## Sc4InGa3N8 (P3m1), V_Ga (q = 0) center (site 2 of 3), 48-site supercell
DFT-HSE06 results
remark: doubtful: the cells may differ in a second way, such as a distortion that only some of them made, so their differences needn't come from the stated change
calculated widest gap in the density of states around EF: 0.909 eV
calculated HOMO-LUMO gap: 0.350 eV

## In7GaP2As6 (Pmm2)
DFT-HSE06 results
calculated widest gap in the density of states around EF: 0.627 eV
calculated HOMO-LUMO gap: 0.627 eV

## AsNbO4 (Pc), P substituting for O (site 3 of 4), 1 in 16
HISS results
calculated widest gap in the density of states around EF: 2.268 eV
calculated HOMO-LUMO gap: 2.268 eV
net magnetic moment of the simulation cell (spin only): 1 μ_B
maximum spin magnetic moment on a single atom: 0.504 μ_B

## PdSnSe4, neutral Se-on-Sn antisite in a sheet, 36-atom cell
DFT-r2SCAN results
calculated widest gap in the density of states around EF: 0.777 eV
calculated HOMO-LUMO gap: 0.777 eV

## pyrite-type SiN2, Pt_Si center, 25% Pt-doped
revM11 results
calculated widest gap in the density of states around EF: 9.397 eV
calculated HOMO-LUMO gap: 9.397 eV

## Cu2GaAlO4 (Pmma), Ga_Cu (q = 0) center (site 2 of 2), 32-site supercell
evGW0@r2SCAN results
calculated widest gap in the density of states around EF: 0.930 eV
calculated HOMO-LUMO gap: 0.930 eV
experimental value: undoped CuAl0.5Ga0.5O2 (alloy, R-3m): band gap 2.84 eV (optical absorption)

## M-type LuTaO4 (C2/c)
DD-r2SCANH+SOC results
calculated widest gap in the density of states around EF: 6.646 eV
calculated HOMO-LUMO gap: 6.646 eV

## AgGaBr2I2 (P1), He_i (q = 0) center, 30-site supercell
DFT-HSE06 results
calculated widest gap in the density of states around EF: 3.716 eV
calculated HOMO-LUMO gap: 3.716 eV

## NaAcFeH6 (P3m1), H_i (q = 0) center, 27-site supercell
HLE17 results
calculated widest gap in the density of states around EF: 1.210 eV
calculated HOMO-LUMO gap: 0.000 eV

## Cd3SeTe2 (Cc), Sb_Se center, substituted fraction x = 1/6
DFT-HSE06 results
calculated widest gap in the density of states around EF: 1.069 eV
calculated HOMO-LUMO gap: 0.000 eV

## GaAl3Sb4 (Amm2)
TM results
calculated widest gap in the density of states around EF: 0.675 eV
calculated HOMO-LUMO gap: 0.675 eV

## Ga3Al5P6As2 (Pm), V_Al (q = 0) center (site 2 of 5), 32-site supercell
DFT-PBEsol results
calculated widest gap in the density of states around EF: 1.153 eV
calculated HOMO-LUMO gap: 0.000 eV